Computed values

Within DFT (r2SCAN), t-HfO2 (at a pressure of 7.5 GPa) is found to have a volume of 10.6 Å³ per atom. Experimentally, HfO2 (P21/c) at ambient pressure has a volume of 11.53 Å³/atom (diffraction). Within DFT (r2SCAN), MnGe in P213 is found to have a volume of 13.8 Å³ per atom. Fe5V3 in R32, #155 was studied in PET-OMat-S (machine-learned potential), where its volume equals 11.8 Å³ per atom. Cs2ZnCl2Br2 in I4/mmm was studied in DFT (PBEsol), where its formation energy equals -1.62 eV per atom. Within rMS-RPBEl, Rb2NaAgTiSe4 in C222 is found to have a hole mass (harmonic mean over directions) of 1.146 m_e. Na3S2Se2Ta in Fmm2, #42 was studied in r²SCAN+D3(BJ)-ATM, where its mean electron effective mass equals 1.09 electron masses. Within hybrid DFT (HSE06), CaYCu2Ge2 in P-3m1 is found to have a volume of 19.8 Å³ per atom. Ga2In2NSb3 in P3m1, #156 was studied in r²SCAN+SOC, where its density of states within about 0.2 eV of the Fermi level equals 0.129 states/eV per atom. Within HISS, HfPt3Sc2 in Immm, #71 (remark: without LO-TO splitting) is found to have a highest zone-center phonon frequency of 229 cm⁻¹. Within DFT (r2SCAN), RuNi2Ag in R-3m is found to have a density of states within about 0.2 eV of the Fermi level of 1.045 states/eV per atom and a mean Fermi velocity of 3.425 10⁵ m/s. Within mBJ, ClFRb in I4/mmm, #139 is found to have a mean electron effective mass of 4.28 electron masses. Within hybrid DFT (HSE06), Mo3Rh2Co in P-6m2 (remark: doubtful: the run may have ended in a false, metastable or unconverged electronic or spin state) is found to have a net magnetic moment of 0.43 μB per atom. Within DFT-LDA, AlHf4Pb in I422, #97 is found to have a volume of 20.4 Å³ per atom. Within TM, ordered Sn0.4375Ge0.5625 in P3m1, #156 (remark: doubtful: it includes the strain energy of another functional's geometry) is found to have a formation energy of 0.08 eV per atom. hexagonal GePd2 ((0001) biaxial strain, ε = -2%) was studied in DFT (r2SCAN) (remark: without LO-TO splitting), where its highest zone-center phonon frequency equals 248 cm⁻¹. CGa2Hf6 in P4/mmm, #123 (at the lattice parameters of Ti6Ga2C) was studied in DFT (r2SCAN) (remark: without LO-TO splitting), where its highest zone-center phonon frequency equals 824 cm⁻¹. AsGa3N3Sb in P3m1, #156 was studied in BLYP, where its volume equals 16.3 Å³ per atom. Within DFT (r2SCAN), stannite Cu2HgSiTe4 in I-42m (+1.6% uniaxial strain along [100]) is found to have a lattice constant c of 11.77 Å, a density of 6.392 g/cm³, a mean distance to the nearest neighbour of 2.599 Å, a shortest distance from Cu to its first shell of neighbours of 2.574 Å, a longest distance from Cu to its first shell of neighbours of 2.578 Å and a mean transverse strain of -0.575 %. When unstrained Cu2HgSiTe4 (tetragonal, I-42m) is measured, a = 6.092, c = 11.831 Å and the density is 6.5416 g/cm³ (calculated from X-ray cell). Within HSE06+SOC, ordered NdP0.5Sb0.5 in P4/mmm, #123 (remark: not the ground state) is found to have a calculated band gap of 0.00 eV. Within r²SCANh, GaNbO4 in F-43m is found to have a calculated smallest direct gap of 6.445 eV. SbP3 in R3 was studied in DFT (PBEsol), where its highest zone-centre vibration of the computed cell equals 399.2 cm⁻¹. Within DFT (PBEsol), Al3AsSb2 in I-4m2, #119 (+1.5% axial strain in the [001] direction) is found to have an energy relative to the unstrained cell of 1.072 meV/atom and a uniaxial stress, positive in tension of 0.879 GPa. LaO4Y in P1, #1 ((010) biaxial strain, ε = +1.5%) was studied in PBEsol0, where its volume equals 14.0 Å³ per atom. Within DFT (PBEsol), Al5As4Bi3In2 in R3m, #160 is found to have a bulk modulus of 52 GPa.